r2SCAN+U+rVV10 gives the (130) surface of CsMoTcO7 in Cmc21 a surface energy of 0.38 J/m2.
r²SCAN predicts that CsPt$_4$Ge$_3$ in Cmcm has a volume of 24.9 Å³/atom.
r²SCAN predicts that La$_2$Th$_3$O in C2/m has a net moment of 0.00 μB/atom.
r2SCAN+rVV10 gives a neutral Bi vacancy in SrSn$_2$Bi in P4/mmm (bismuth-rich environment) a defect formation energy of 0.77 eV.
r²SCAN predicts that Gd$_2$VO$_2$Se$_2$(10-17) in R-3m has a surface energy of 0.97 J/m2.
RPBE predicts that CoSn-type NiIn(10-10) (slab: large) has an adsorption energy of H by RPBE of -0.26 eV.
r2SCAN+DMFT at 600 K with a fixed double counting predicts that Fe$_4$CoSb$_4$ in I4/m (double counting: fixed, kelvin: 600) has a magnetic ions' share of the states at the poorer edge of the gap by DMFT, taken as 0 if there is no gap or a wide band sets it of 0.00 %.
r2SCAN+rVV10 gives Pa$_2$GeO$_6$ in P-1 a bulk modulus of 126 GPa.
r²SCAN gives Fe$_2$NiRu in Fm-3m a largest atomic moment of 3.22 μB, a magnetisation of 0.00 T, a size of the spin polarisation at Fermi level of 0.00 % and a lead of parallel spins over the best other order of -20 meV per magnetic atom.
r2SCAN+rVV10 gives Na$_2$PdPtIn in P3m1 a density of 7.19 g/cm³, an energy above competing phases of 71 meV/atom, a cohesive energy of 3.41 eV/atom and a states at Fermi level of 0.32 per eV per atom.
HSE06 predicts that LaY$_2$In$_3$O$_9$ in P6$_3$cm has a calculated band gap of 3.62 eV.
r2SCAN, at 300 K with vibrations gives anatase-type zirconia a volume at 300 K with vibrations by r2SCAN of 14.43 Å³ per atom. Measurements on ZrO2 (P21/c) find a volume of 11.88 Å³/atom (diffraction).
r²SCAN gives LiBaAgSnS4 in I-4 a volume of 24.5 Å³/atom.
r²SCAN gives Li$_6$CuAl$_2$(10-10) in R-3m a work function of 3.72 eV.
r²SCAN gives Gd8AgGa7O24 in P-1 a volume of 11.5 Å³/atom.
r²SCAN predicts that a neutral O vacancy in SrIrO$_4$ in C2/c (oxygen-rich environment) has a defect formation energy of 1.78 eV.
r²SCAN predicts that the (103) surface of Ta2VO6 in I41/amd has a work function of 3.79 eV.
r2SCAN+rVV10 predicts that Ba$_3$SnS(201) in Pnma (remark: may be polar) has a surface energy of 0.60 J/m2.
r²SCAN gives the (210) surface of ScTaGe in Pnma a surface energy of 1.69 J/m2.
r²SCAN gives Ni$_2$ZnGe$_3$ in P-4m2 a density of 7.46 g/cm³, an energy above competing phases of 32 meV/atom, a cohesive energy of 3.90 eV/atom and a states at Fermi level of 0.29 per eV per atom.
r2SCAN+rVV10 gives SnSbO4 in Cmmm a bulk modulus of 188 GPa.
r²SCAN predicts that the (211) facet of TlZnO(AsO$_4$) in Pnnm has a surface energy of 0.45 J/m2.
r2SCAN, against HSE06's band edges predicts that interstitial H in Ba2P7Br in P21/m has a defect's donor level, below the conduction-band bottom of 1.03 eV, a defect's acceptor level, above the valence-band top of 1.29 eV and a defect's deepest level, from the nearer band edge of 1.03 eV.
r²SCAN predicts that UHf$_2$C$_3$ in P-3m1 has an energy of formation of -0.80 eV/atom.
RPBE predicts that KNi$_{20}$N$_4$ in P4/mmm (remark: on (001)) has a potential of zero charge in RPBE of -1.94 V and a double layer's capacitance in RPBE of 8.9 μF/cm².
r²SCAN gives HfZr4Ge3 in I4/mcm a volume of 19.5 Å³/atom.
HSE06 predicts that Ca$_2$CrO$_4$ in Pbam (remark: the magnetic order is undecided) has a net moment of 0.29 μB/atom.
r2SCAN+U gives Ba$_2$MnO$_3$ in Pnma a net moment of 0.00 μB/atom.
r²SCAN predicts that Hf$_2$ZrNbWC$_5$ in P6$_3$mc has an energy of formation of -0.78 eV/atom.
r2SCANh gives Lu$_2$WO$_6$ in P2/c a net moment of 0.00 μB/atom.
r²SCAN predicts that anti-Ruddlesden-Popper Sr$_4$P$_2$O(101) has a surface energy of 0.64 J/m2.
r²SCAN predicts that a neutral N vacancy in Li$_{12}$Mg$_3$Hf$_2$Zr$_7$N$_{18}$ in C2/m (nitrogen-rich environment) has a defect formation energy of 4.18 eV.